crystal  symmetry  case  theory  remark  E_f [eV/atom]  lab value
cubic TiO2  Fm-3m, no. 225  -  GGA-PBEsol  -  -2.86  TiO2 (phase not stated): formation enthalpy = -944.7 kJ/mol (298 K)
InGaAl4Sb6  P3m1, no. 156  -  PET-OMat-S (machine-learned potential)  -  -0.13  -
ordered Sn0.5Ge0.5O2  I-4m2, no. 119  -  GGA-PBE  -  -1.52  -
GeSi4C5  R3m  -  PET-OMAD-S+D3(BJ) (machine-learned potential)  -  -0.17  -
YGaO3  C2/m  -  GGA-PBEsol  doubtful: it includes the strain energy of another functional's geometry  -2.77  -
Eu3In4Ge  I4/mcm, no. 140  -  PBE+U  -  -0.37  -
K2SnCl6  Fm-3m, no. 225  -  SevenNet-l3i5 (machine-learned potential)  -  -1.50  formation enthalpy = -362.9 kcal/mol, or -1.749 eV/atom (single crystal)
AuBiZr2O6  P4/mmm  -  GGA-PBEsol  -  -2.12  -
Si8C3Ge5  Pm, no. 6  -  PET-OMat-S (machine-learned potential)  -  0.46  -
ordered In0.75Ga0.25As  P-43m, no. 215  -  PET-OMat-S (machine-learned potential)  -  -0.25  -
RbKCo2F8  Pmmn, no. 59  -  PBE+U  -  -2.57  -
AlP2N3  P-6m2, no. 187  -  PBE+D3  doubtful: it includes the strain energy of another functional's geometry  0.12  -
In2GaAlS6  R3  R3 order with 62% unlike pairs  PET-OMAD-S (machine-learned potential)  -  -0.68  -
ordered W0.5Mo0.5  Cmme, no. 67  -  LDA  -  0.00  -
SiGe5N8  Pm  -  PET-MAD-S 1.6 (machine-learned potential)  -  -0.37  -
K2MgFeF6  C2/m, no. 12  -  r2SCAN+rVV10  -  -3.10  -
SnSiO4  P21212  -  MACE-MPA-0 (machine-learned potential)  -  -2.13  -
AuSbTeSe  R3m, no. 160  -  GGA-PBE  doubtful: it includes the strain energy of another functional's geometry  -0.05  -
YScInN3  Cmmm  -  GGA-PBEsol  -  -1.22  -
Al4NP3  R3m, no. 160  -  BLYP  doubtful: it includes the strain energy of another functional's geometry  -0.86  -
Mn3Ni3AsP2  P-6, no. 174  -  LDA  doubtful: it includes the strain energy of another functional's geometry  -0.46  -
elpasolite Cs2NaLaCl6  Fm-3m  -  r2SCAN+rVV10  doubtful: it includes the strain energy of another functional's geometry  -2.51  formation enthalpy = -2391 kJ/mol (ideal cryolite (elpasolite), cubic, single crystal, 298 K, solution calorimetry with thermochemical cycle)
HgBe4SSe4  Imm2  -  PET-MAD-S 1.6 (machine-learned potential)  -  -0.79  -
BiGaH6  Fm-3m, no. 225  -  GGA-PBEsol  -  0.34  -
K2OsH5Br  I4mm, no. 107  -  GGA-PBEsol  not the ground state; doubtful: it includes the strain energy of another functional's geometry  -0.23  -
GeNiSi  F-43m, no. 216  -  GGA-PBEsol  -  -0.30  -
TlGaSSe  R3m, no. 160  -  AM05  -  -0.42  -
TaCu  P4/mmm, no. 123  -  GGA-PBEsol  -  0.12  -
SnSeTe  -  2D sheet  r²SCAN  -  -0.22  -
Y3LuO6  R3, no. 146  -  rSCAN  doubtful: it includes the strain energy of another functional's geometry  -3.89  -
In3GaTe2Se2  F222, no. 22  -  PET-OMat-S (machine-learned potential)  -  -0.33  -
Sc2Co5B4  Pbam, no. 55  -  GGA-PBE  -  -0.45  -